{"formula": "Cu2SnSiP4", "sg": "I-4", "xc": "DFT (r2SCAN)", "bulk modulus B0 [GPa]": 90}
{"formula": "RhCoCdAl", "sg": "F-43m", "xc": "DFT (LDA)", "near-Fermi-level density of states (DOS, window half-width ≈ 0.2 eV) [states/eV per atom]": 0.553, "average Fermi velocity [10⁵ m/s]": 3.946}
{"formula": "intermetallic MgZnSn", "sg": "P6_3/mmc", "xc": "PET-OMat-S (machine-learned potential)", "elastic stiffness c11 [GPa]": 59.84, "elastic stiffness c12 [GPa]": 75.69, "elastic stiffness c13 [GPa]": 32.35, "elastic stiffness c33 [GPa]": 87.15, "elastic stiffness c44 [GPa]": -1.62}
{"formula": "Zr3TiSb2As2", "sg": "P-6m2", "xc": "hybrid DFT (HSE06)", "near-Fermi-level density of states (DOS, window half-width ≈ 0.4 eV) [states/eV per atom]": 0.282}
{"formula": "lithium lanthanum tantalum oxide (LiLa2TaO6)", "sg": "P2_1/c", "xc": "DFT-PBEsol", "Debye temperature ΘD from the average sound velocity [K]": 390.3}
{"formula": "intermetallic LaAuCu2", "sg": "R3m", "xc": "optB88-vdW", "remark": "doubtful: it includes the strain energy of another functional's geometry", "total energy with respect to the Amm2 structure [meV/atom]": 44.00}
{"formula": "gold scandium selenide (AuScSe2)", "sg": "P3m1", "xc": "DFT-PBEsol", "computed minimum direct energy gap [eV]": 0.762}
{"formula": "Ti4MoPt3", "sg": "P4/mmm", "xc": "PET-OMat-S (machine-learned potential)", "bulk modulus B0 [GPa]": 179}
{"formula": "theta-TaN", "sg": "P-6m2", "case": "-2.4% biaxial strain in the (10-10) plane", "xc": "HSE03", "V/N [Å³ per atom]": 10, "observed": "unstrained TaN (P-6m2): volume = 10.78 Å³/atom (diffraction)"}
{"formula": "SbNiF6", "sg": "R-3", "case": "4.5 GPa", "xc": "DFT-PBEsol", "magnetization M [μB/atom]": 0.2}
{"formula": "ordered Hf0.25Zr0.75Co", "sg": "Pmmm", "xc": "SCAN", "computed energy gap [eV]": 0.0}
{"formula": "BC2V6", "sg": "R-3", "case": "biaxially strained by +1% in the (0001) plane, cell otherwise fixed", "xc": "DFT (LDA)", "computed energy gap [eV]": 0.0}
{"formula": "RuTeCl", "sg": "P-1", "case": "P-1 order with 54% unlike pairs", "xc": "optB88-vdW", "remark": "doubtful: it includes the strain energy of another functional's geometry", "formation energy per atom [eV/atom]": -0.3}
{"formula": "intermetallic Ru2Ni4CoCu", "sg": "C222", "xc": "MACE-MPA-0 (machine-learned potential)", "remark": "without LO-TO splitting", "highest optical phonon frequency at Γ [cm^-1]": 255}
{"formula": "intermetallic TiNb4", "sg": "C2/m", "case": "[100] axis strained uniaxially by +1.6%", "xc": "TASK", "near-Fermi-level density of states (DOS, window half-width ≈ 0.2 eV) [states/eV per atom]": 1.198}
{"formula": "LiScHfCoCu2Al3", "sg": "Pm", "xc": "PET-OMat-S (machine-learned potential)", "Hill-averaged shear modulus GH [GPa]": 44.75, "polycrystalline Young's modulus (Hill) [GPa]": 116.1, "ν_VRH": 0.297, "longitudinal wave velocity of the polycrystalline aggregate [km s⁻¹]": 5.113, "polycrystalline transverse sound velocity [km s⁻¹]": 2.749, "Debye temperature ΘD from the average sound velocity [K]": 366.5}
{"formula": "intermetallic Zr2NiRu", "sg": "Pmc2_1", "xc": "optB88-vdW", "near-Fermi-level density of states (DOS, window half-width ≈ 0.2 eV) [states/eV per atom]": 0.585}
{"formula": "intermetallic CaPt2GaPb", "sg": "P4/nmm", "xc": "SOGGA", "lowest ω_opt(Γ) (< 0 if imaginary) [cm^-1]": 37.07}
{"formula": "Pt3S3TeSe2", "sg": "Cm", "case": "biaxially strained by +1.6% in the (001) plane, cell otherwise fixed", "xc": "PET-OMat-S (machine-learned potential)", "remark": "doubtful: it relaxed to a cell whose proportions differ from the given one's by over 8%", "E_strain [meV/atom]": 3.217, "average in-plane normal stress (+ tensile, − compressive) [GPa]": 1.398}
{"formula": "Pd9CuSn2", "sg": "P4/mmm", "xc": "MS2", "computed energy gap [eV]": 0.0}
{"formula": "Si5C3", "sg": "P-4m2", "case": "at 3 GPa", "xc": "N12", "V/N [Å³ per atom]": 11}
{"formula": "MgHf2Pt4Zn", "sg": "R-3m", "xc": "hybrid DFT (HSE06)", "computed energy gap [eV]": 0.0}
{"formula": "Sr2Ca2Ga3GeN4", "sg": "Pm", "case": "lattice parameters set to Sr2Ca2Si3GeN4 values", "xc": "hybrid DFT (HSE06)", "computed energy gap [eV]": 0.0}
{"formula": "NiCO3 (nickelous carbonate)", "sg": "R-3c", "xc": "SCAN", "remark": "not the ground state", "magnetization M [μB/atom]": 0.4}